First-principles data

Formula & Symmetry & System & Functional & Remark & Result & lab value \\
\hline
NbC & P6$_{3}$/mmc & on the lattice of NbN & PET-MAD-S 1.6 (machine-learned potential) & - & shear modulus (Hill average) 234.1 GPa; Young's modulus (Hill average) 564.3 GPa; elastic constant C11 651.8 GPa; elastic constant C12 273.7 GPa; elastic constant C13 13.69 GPa; elastic constant C33 969.4 GPa & unstrained NbC (B1, Fm-3m): shear modulus = 188 GPa (300 K); unstrained NbC (Fm-3m): Young's modulus = 580 GPa \\
Ti2Ag & I4/mmm & - & DFT-LDA & - & volume 16 Å³ per atom & - \\
ZnSiN$_{2}$ & P3m1 & at 3 GPa & DFT (PBEsol) & - & volume 10 Å³ per atom & - \\
Ni3OsAl4 & Im-3m & - & WC & - & density of states within about 0.4 eV of the Fermi level 0.407 states/eV per atom & - \\
IrPt & P$\bar{6}$m2 & - & DFT (r2SCAN) & - & resistivity times mean free path, ρλ (in the basal plane) 5.198 10⁻¹⁶ Ω m²; resistivity times mean free path, ρλ (along c) 3.862 10⁻¹⁶ Ω m² & - \\
ordered Al$_{0.75}$In$_{0.25}$P & P$\bar{4}$3m & - & DFT (PBEsol) & - & theoretical band gap 1.6 eV & - \\
B2 YZn & Pm-3m & +1.5% uniaxial strain along [001] & DFT (PBEsol) & - & resistivity times mean free path, ρλ (in the basal plane) 11.45 10⁻¹⁶ Ω m²; resistivity times mean free path, ρλ (along c) 9.840 10⁻¹⁶ Ω m²; energy relative to the unstrained cell 0.696 meV/atom; uniaxial stress, positive in tension 0.743 GPa & - \\
GaAl3Sb4 & P3m1 & - & DFT (PBE) & - & hole mass (harmonic mean over directions) 0.117 m_e & - \\
Au$_{2}$S & Pn$\bar{3}$m & - & DFT (PBEsol) & - & shear modulus (Hill average) 3.54 GPa; Young's modulus (Hill average) 10.46 GPa; elastic constant C11 85.83 GPa; elastic constant C12 80.19 GPa; elastic constant C44 4.11 GPa & - \\
NiAs-type ScTe & - & - & DFT (PBEsol) & - & resistivity at 300 K 48 μΩ cm & - \\
PbGeSeTe & R3m & on the lattice of PbSnSeTe & DFT (PBEsol) & - & mean distance to the nearest neighbour 2.942 Å; mean distance from the Ge site to its 6 nearest neighbours 3.005 Å & - \\
3R-CaSi2 & R-3m & at 1 GPa & DFT (r2SCAN) & - & theoretical band gap 0.0 eV & CaSi2 (3-layer polytype, R-3m) at ambient pressure: band gap = 0 eV (metallic, no gap) \\
ordered Mg$_{0.75}$Zn$_{0.25}$O & Pm$\bar{3}$m & -3% biaxial strain in the (001) plane, other dimensions held & DFT (PBE) & - & theoretical band gap 2.3 eV & - \\
zinc-blende Si$_{0.5}$Ge$_{0.5}$ & - & -1.5% biaxial strain in the (001) plane & DFT (r2SCAN) & - & mean electron mass 0.26 electron masses & - \\
SnWO$_{4}$ & I4$_{1}$md & - & LAK & doubtful: it includes the strain energy of another functional's geometry & energy of mixing from SnO2 and WO2 in the P42/mnm structure 155.6 meV/atom & - \\
hexagonal-diamond Ge & P63/mmc & - & DFT (r2SCAN) & doubtful: the gap is so narrow that the bands may be crossed or inverted & theoretical smallest direct gap 0.099 eV & - \\